crystal & symmetry & case & functional & remark & result & measured \\
\hline
ZnGeP$_{2}$ & #43 & - & r2SCAN & - & atomic volume 19.9 A^3/atom & ZnGeP2 (I-42d): volume 20.05 Å³/atom (diffraction) \\
TaRhAl$_{5}$ & #123 & in the ZrRhAl$_{5}$ lattice & SOGGA & - & DOS near E$_{F}$ (about ±0.2 eV) 0.486 states/eV per atom; Hill shear modulus 60.93 GPa; aggregate Young's modulus Y (VRH) 155.4 GPa; C$_{11}$ 199.8 GPa; C$_{12}$ 60.82 GPa; C$_{13}$ 79.34 GPa & - \\
kyanite (Al$_{2}$SiO$_{5}$) & - & under biaxial strain of +2% in the (001) plane & r2SCAN & - & lattice parameter a 5.679 Å; unit cell dimension b 7.265 Å; cell parameter along the c axis 7.781 Å; calculated density 3.568 g/cc; mean nearest-neighbour distance 1.718 Å & Al2SiO5 (P-1): a = 7.12, b = 7.848, c = 5.574 Å (single crystal, single-crystal X-ray diffraction, on the paper's own axes); unstrained Al2SiO5 (kyanite, P-1): density 3.6 g/cm³ (specific gravity) \\
BeHg$_{3}$S$_{4}$ & #215 & under biaxial strain of +2.4% in the (001) plane & PBEsol & - & theoretical smallest direct gap 0.514 eV & - \\
HfAlN & #129 & - & PET-OMat-S (machine-learned potential) & - & frequency of the lowest Γ-point optical mode (negative values denote imaginary frequencies) 116.2 1/cm & - \\
In4GaScN6 & P3 & on the lattice of In4GaAlN6 & r2SCAN & - & mean nearest-neighbour distance 2.028 Å; average distance from the Sc site to its 4 nearest neighbors 2.084 Å & - \\
PtGe$_{6}$S$_{2}$Se$_{5}$ & #12 & under 2 GPa pressure & r2SCAN & doubtful: it relaxed to a cell whose proportions differ from the given one's by over 8% & theoretical smallest direct gap 0.482 eV & - \\
3R-TaS$_{2}$ & - & - & HSE12s & - & DOS near E$_{F}$ (about ±0.2 eV) 0.555 states/eV per atom & - \\
PbCd$_{2}$SnSe$_{4}$ & #47 & - & HSE06 & - & theoretical electronic band gap 0.00 eV & - \\
Pb$_{2}$RuTaO$_{6}$ & #123 & under 15 GPa pressure & PBEsol & - & DOS near E$_{F}$ (about ±0.2 eV) 0.335 states/eV per atom; spin polarization around the Fermi energy -23.41 %; highest spin magnetic moment among all atomic sites 0.427 Bohr magnetons & - \\
Cs$_{2}$PdH$_{6}$ & #225 & in the Rb$_{2}$PdH$_{6}$ lattice & WC & - & Hill-averaged Poisson ratio 0.398; longitudinal acoustic velocity (polycrystalline average) 2.744 km s⁻¹; polycrystalline transverse sound velocity 1.129 km s⁻¹; θ$_{D}$ from elastic constants 148.3 K & - \\
TaRu$_{2}$ & #181 & under 4 GPa pressure & r2SCAN & - & relative volume variation -1.434 % & - \\